DFT results

Experiment gives HgS (F-43m) a volume of 25.05 Å³/atom (diffraction). We ran PBEsol+D3(BJ) on rock-salt HgS (space group Fm-3m) and found that its atomic volume is 19.6 A^3/atom.
When orthorhombic TbPdC2 (space group Amm2, #38) is calculated with MS-B86bl, the N(E) within ~0.2 eV of EF is 0.843 states/eV per atom, the mean Fermi speed is 1.268 10⁵ m/s, the spin polarization around the Fermi energy is -73.10 % and the largest on-site spin moment is 5.692 μB.
When Fe2S3 (space group P21/m) is calculated with PET-OMat-S (machine-learned potential), the Debye temperature (elastic) is 423.5 K.
When Sn2ZrS3Te3 (space group P3m1) (+1.6% uniaxial strain along [11-20], other dimensions held) is calculated with mTASK, the N(E) within ~0.2 eV of EF is 0.143 states/eV per atom.
We ran DFT-HSE06 on orthorhombic CaIrPd (space group Imma, #74) and found that its calculated electronic band gap is 0.00 eV.
When cubic Na2CaGe (space group Fm-3m, #225) is calculated with DFT-PBEsol, the elastic constant C11 is 23.77 GPa, the elastic constant C12 is 27.11 GPa and the elastic constant C44 is 31.51 GPa.
We ran rVV10 on hexagonal Kr (space group P63/mmc, #194) (uniaxially strained by -1% along [1-100]) (remark: doubtful: two programs disagree under rVV10) and found that its directionally averaged hole effective mass (harmonic mean) is 1.747 mₑ.
When IrSn4 (space group Ccce) (-1% uniaxial strain along [001]) is calculated with DFT-r2SCAN (remark: doubtful), the N(E) within ~0.2 eV of EF is 0.352 states/eV per atom and the energy relative to the unstrained structure is 1.006 meV per atom.
When tetragonal YTiPt6 (space group P4/mmm, #123) (applied [110]–[001] shear of +1.12%) is calculated with DFT-r2SCAN, the calculated electronic band gap is 0.00 eV.
When C8H2Br4O4 (space group C2/m) is calculated with HSE06+D3(BJ), the calculated electronic band gap is 4.27 eV.
We ran DFT-PBEsol on Cr3Nb4N7 (space group R-3m) (at 6 GPa) (remark: doubtful: two programs disagree under PBEsol) and found that its magnetization M is 0.47 μ_B/atom.
We ran r²SCAN+rVV10 on monoclinic Ta2V2CrRh (space group Cm, #8) and found that its N(E) within ~0.4 eV of EF is 0.679 states/eV per atom and its energy relative to the ordered Amm2 structure is 14.16 meV per atom.
When perovskite KNiF3 (space group Pm-3m, #221) (+0.75% (001) biaxial strain) is calculated with DFT-r2SCAN (remark: doubtful), the electron effective mass m* is 2.38 mₑ.
We ran DFT-HSE06 on tetragonal NbZn2Co (space group P4/mmm, #123) and found that its N(E) within ~0.2 eV of EF is 0.524 states/eV per atom and its mean Fermi speed is 5.741 10⁵ m/s.
We ran DFT-HSE06 on tetragonal CrCoPt6 (space group P4mm, #99) (remark: doubtful: it includes the strain energy of another functional's geometry) and found that its formation energy per atom is -0.38 eV per atom.
When rhombohedral In3Se4 (space group R-3m, #166) (uniaxially strained by -1.2% along [1-100]) is calculated with rVV10, the N(E) within ~0.2 eV of EF is 0.188 states/eV per atom, the energy relative to the unstrained structure is 0.778 meV per atom and the uniaxial stress σ (positive in tension) is -0.796 GPa.
When orthorhombic Hf6AlGaN2 (space group Amm2, #38) is calculated with MS1, the N(E) within ~0.2 eV of EF is 0.464 states/eV per atom.
We ran HSE06+D3 on tetragonal CI4 (space group I-42m, #121) (uniaxially strained by -0.8% along [110]) and found that its calculated smallest valence-to-conduction band gap at the same k-point is 2.181 eV.
When rhombohedral YCuSTe (space group R-3m, #166) is calculated with optB88-vdW, the calculated electronic band gap is 0.95 eV.
We ran rMS-RPBEl on tetragonal V2CrMo (space group P4/mmm, #123) and found that its calculated electronic band gap is 0.00 eV.
We ran DFT-r2SCAN on ε-Bi2O3 (space group Pccn) and found that its electron effective mass m* is 0.60 mₑ.
When rhombohedral HgBiP (space group R3m, #160) is calculated with PBEsol+D3(BJ), the calculated electronic band gap is 0.00 eV.
We ran DFT-r2SCAN on hexagonal CdScAu (space group P-62m, #189) and found that its density ρ is 9.812 g cm⁻³, its average nearest-neighbour interatomic distance is 2.840 Å, its a-axis lattice constant is 7.770 Å, its c-axis lattice parameter is 3.441 Å and its mean distance d_avg of the 12 nearest atoms from the Cd site is 3.092 Å.
We ran DFT-HSE06 on monoclinic Be2ZnCd2SSe4 (space group Cc, #9) (ordered P1 structure with 58% unlike-atom pairs) and found that its configurational energy relative to the ordered Cm structure containing 42% unlike pairs is -0.706 meV per atom.
We ran DFT-PBEsol on alpha-TeO2 (space group P41212, #92) (+3% (001) biaxial strain) and found that its electron effective mass m* is 0.79 mₑ.
We ran SCAN+rVV10 on monoclinic SrCaAs4O8 (space group Cm, #8) (remark: doubtful: it includes the strain energy of another functional's geometry) and found that its formation energy per atom is -2.01 eV per atom.
When MnFeGe (space group Pmmn) (+2.4% biaxial strain in the (001) plane, other dimensions held) is calculated with DFT (LDA), the N(E) within ~0.2 eV of EF is 0.682 states/eV per atom, the spin polarization around the Fermi energy is -33.09 %, the largest on-site spin moment is 2.620 μB, the MCA energy (positive for easy-axis anisotropy) is -0.071 meV per atom, the MCA energy density (+ easy axis, − easy plane) is -0.893 MJ/m³ and the orbital contribution to the magnetic moment of the most magnetic element is 0.038 μB.
We ran DFT-HSE06 on cubic Mg6SnO8 (space group Fm-3m, #225) (-1.5% (001) biaxial strain) and found that its electron effective mass m* is 0.36 mₑ.
When monoclinic Mo3S3Se2Te (space group Cm, #8) is calculated with rev-vdW-DF2, the formation energy per atom is -0.78 eV per atom.
When monoclinic GaAl4BP6 (space group Cm, #8) (uniaxial ε_[010] = +3%, ε⊥ = 0) is calculated with GW (G0W0@PBEsol), the calculated smallest valence-to-conduction band gap at the same k-point is 1.787 eV.
When tetragonal CsRb2ReO4 (space group I-4, #82) is calculated with DFT-PBEsol, the a-axis lattice constant is 6.508 Å, the c-axis lattice parameter is 8.193 Å, the density ρ is 5.303 g cm⁻³, the average nearest-neighbour interatomic distance is 2.221 Å, the smallest first-neighbour distance of oxygen is 1.833 Å and the maximum distance from O to its first-shell neighbors is 1.833 Å.
When orthorhombic Mg2Zn3S2Se3 (space group Imm2, #44) is calculated with DFT-HSE06, the calculated smallest valence-to-conduction band gap at the same k-point is 2.983 eV.